Calculated properties

crystal; space group; system; theory; remark; result; experimental value
HfZr2TiO8; Pm, monoclinic; -; DFT (PBEsol); doubtful; hole conductivity effective mass (directional harmonic mean) 1.570 m0; -
HfTaN2; P-3m1, trigonal; -; DFT (PBEsol); -; volume 11 Å3/atom; -
Au4Pb2P3Sb; Cm, monoclinic; uniaxial [100] strain of -2%; DFT (PBE); -; density of states within about 0.2 eV of the Fermi energy 0.345 states/eV per atom; -
BaHgPb; C2/m, monoclinic; biaxially strained by +3% in the (001) plane; SevenNet-0 (machine-learned potential); -; "E_strain 6.618 meV/atom; direction-averaged in-plane stress σ_ip (positive for tension) 0.970 GPa"; -
SiGa; I-4m2, tetragonal; -; DFT-LDA; -; "crystallographic density D_x 4.956 g/cm^3; ⟨d_NN⟩ 2.572 angstrom; cell length a 4.970 angstrom; lattice parameter c 2.653 angstrom; mean Ga-site bond distance (CN = 6) 2.599 angstrom"; -
GeSn2N4; Pm, monoclinic; -; PET-OMAD-S (machine-learned potential); without LO-TO splitting; top zone-centre optical mode 823 1/cm; -
LiCa4GaAs4; Cm, monoclinic; [001] axis strained by +2.4%, remaining dimensions unchanged; DFT (PBE); -; "E_strain 2.418 meV/atom; longitudinal stress in uniaxial tension (+) or compression (−) 1.310 GPa"; -
MnFeIr3Ni3; P-4m2, tetragonal; -; PET-OMat-S (machine-learned potential); -; "elastic tensor component C44 140.8 GPa; Poisson's ratio (Hill) 0.224; longitudinal sound speed in the polycrystalline material 4.666 km/s; S-wave velocity of the polycrystalline material 2.781 km/s; Debye temperature from elastic constants 394.4 K"; -
BaSc2B2O7; R32, rhombohedral; -; r2SCAN meta-GGA; -; "cell length a 5.271 angstrom; lattice parameter c 26.63 angstrom; crystallographic density D_x 2.805 g/cm^3; ⟨d_NN⟩ 1.622 angstrom"; -
ScAlO3; R3m, rhombohedral; -; r2SCAN meta-GGA; -; hole conductivity effective mass (directional harmonic mean) 0.899 m0; -
VIr3B4; P63/m; -; DFT (PBE); -; volume 10 Å3/atom; -
NaCl-type InAs; -; -; DFT (PBEsol); -; "crystallographic density D_x 6.968 g/cm^3; ⟨d_NN⟩ 2.828 angstrom; cell length a 5.655 angstrom; mean As-site bond distance (CN = 6) 2.828 angstrom"; InAs (F-43m): density = 5.66 g/cm³ (given as specific gravity)
Pt2GeSi; Cm, monoclinic; -; r2SCAN meta-GGA; doubtful: it includes the strain energy of another functional's geometry; E_form -0.6 eV/atom; -
LaAgZn; P-6m2, hexagonal; -; vdW-DF; -; Debye temperature from elastic constants 197.2 K; -
Cu2NiSn; Pmmn, orthorhombic; -; DFT (PBE); -; volume 14 Å3/atom; Cu2NiSn (Fm-3m): volume = 13.26 Å³/atom (diffraction)
Ba2ZnWO6; Fm-3m, cubic; uniaxial [110] strain of -2.4%; DFT (PBEsol); -; "crystallographic density D_x 7.849 g/cm^3; ⟨d_NN⟩ 2.115 angstrom; minimum first-shell distance around O 1.924 angstrom; longest O–X distance (X = first-shell neighbor) 2.167 angstrom; average transverse strain 0.766 %"; -